NaAlI4 [Pnma] by r2SCAN → lattice parameter a 14.91 Å, b 8.220 Å, unit-cell edge length c 8.235 Å [expt.: a = 15.051, b = 8.13, c = 8.098 Å (diffraction, on the paper's own axes)]
(001)-oriented B20 cobalt monosilicide surface, d_slab = 4.4 Å by PBE → E_vac − EF 4.61 eV [expt.: CoSi (P213): work function = 4.87 eV (polycrystal)]